Computed values

With GGA-PBEsol, we obtain for cadmium zinc sulfide (CdZn₅S₆) (R3) a volume of 20.0 Å³ per atom.
With LDA, we obtain for the Cr-Fe-Pt compound CrFePt₆ (P4/mmm) (1 + 1 superlattice) a volume of 14.0 Å³ per atom.
Calculations on zinc hafnium tin oxide (Zn₂HfSnO₆) (R3) (1 + 1 superlattice) with r²SCAN yield a volume of 11.4 Å³ per atom.
Calculations on Ca2SiGeO6 (R-3m) (2 + 2 superlattice) with HSE06 yield a volume of 9.7 Å³ per atom.
With GGA-PBEsol, we obtain for the Sc-Co-Al-Ga compound ScCo₂AlGa (Cmmm) (1 + 1 superlattice) a volume of 14.8 Å³ per atom.
Calculations on the Mn-Co-Fe compound MnCoFe₂ (P4/mmm) (3 + 3 superlattice) with MEAM (force field) yield a volume of 11.8 Å³ per atom.
With r2SCAN+D3(BJ), we obtain for ordered InAl₀.₅Ga₀.₅Se₃ (R3m) (1 + 1 superlattice) a volume of 25.4 Å³ per atom.
With GGA-PBEsol, we obtain for the Pt-Mn compound PtMn₄ (I4/m) (remark: not the ground state; doubtful) a volume of 11.3 Å³ per atom.
With MACE-MPA-0 (machine-learned potential), we obtain for Cr3N (P6322) a volume of 10.1 Å³ per atom.
With LDA, we obtain for barium silicide (BaSi₂) (P6/mmm) a volume of 23.7 Å³ per atom. Experimentally, BaSi2 (P6/mmm) has a volume of 26.87 Å³/atom (diffraction).
With MACE-MPA-0 (machine-learned potential), we obtain for ordered FeCo₂Al₀.₅Ga₀.₅ (P4/nmm) (2 + 2 superlattice) a volume of 11.8 Å³ per atom.
Calculations on Nb2Ta2Co6AgIr (R3m) (1 + 1 superlattice) with MACE-MPA-0 (machine-learned potential) yield a volume of 13.7 Å³ per atom.
With GGA-PBEsol, we obtain for ordered Cd₀.₅Hg₀.₅S (P4/mmm) (1 + 1 superlattice) a volume of 20.1 Å³ per atom.
Calculations on the Pt-Ag compound PtAg₃ (Pm3̄m) with GGA-PBEsol yield a volume of 16.1 Å³ per atom.
With r²SCAN, we obtain for ordered SrSi₀.₅Ge₀.₅O₃ (Pmma) (2 + 2 superlattice) a volume of 10.4 Å³ per atom.
Calculations on the Hf-Zr-Pt-Pd compound Hf₃Zr₃PtPd (R3̄) (2 + 2 superlattice) with GGA-PBEsol yield a volume of 19.4 Å³ per atom.
With PET-MAD-S 1.6 (machine-learned potential), we obtain for tantalum niobium gallium carbide (TaNbGaC) (Pm) (1 + 1 superlattice) a volume of 14.3 Å³ per atom.
With EAM (force field), we obtain for the Fe-Pd-Cu-Ag compound Fe₂Pd₄CuAg (P4/mmm) (2 + 2 superlattice) a volume of 14.0 Å³ per atom.
Calculations on HfCo₂SiGe (I4mm) (1 + 1 superlattice) with GGA-PBEsol yield a volume of 13.5 Å³ per atom.
With rev-vdW-DF2, we obtain for 3R-MoSe₂ a volume of 20.5 Å³ per atom.
Calculations on BaSr3In4P4 (I4mm) with r²SCAN yield a volume of 30.1 Å³ per atom.
Calculations on ordered Hg₀.₅Zn₀.₂₅Cd₀.₂₅S (Pm) (2 + 2 superlattice) with r²SCAN yield a volume of 24.2 Å³ per atom.
Calculations on ordered Ba₀.₅Ca₀.₅ZnBiH (Pm) (1 + 1 superlattice) with HSE06 yield a volume of 22.9 Å³ per atom.
Calculations on ordered YAgSi₀.₅Ge₀.₅ (P6̄m2) (1 + 1 superlattice) with AM05 yield a volume of 20.2 Å³ per atom.
Calculations on MoWAg2CuAl3 (Pm) (2 + 2 superlattice) with PET-MAD-S 1.6 (machine-learned potential) yield a volume of 15.1 Å³ per atom.
With SevenNet-0 (machine-learned potential), we obtain for Ga₂Se₂S (I4₁md) a volume of 28.7 Å³ per atom.
Calculations on ordered ZrTe₀.₂₅S₀.₂₅Se₁.₅ (Pm) with r2SCAN+D3(BJ) yield a volume of 26.4 Å³ per atom.
With GGA-PBEsol, we obtain for Y2CrFeIn (Pmma) (2 + 2 superlattice) a volume of 20.5 Å³ per atom.
With r2SCAN+D4, we obtain for gold gallium telluride (Au₃GaTe₄) (I4̄2m) a volume of 29.6 Å³ per atom.
Calculations on HfZrC2 (P63/mmc) with PET-OMat-S (machine-learned potential) yield a volume of 12.8 Å³ per atom.
Calculations on NbSeS (R3m) (1 + 1 superlattice) with vdW-DF3-opt1 yield a volume of 20.2 Å³ per atom.
Calculations on Li2Au2SeS (C2/m) (2 + 2 superlattice) with r²SCAN yield a volume of 23.5 Å³ per atom.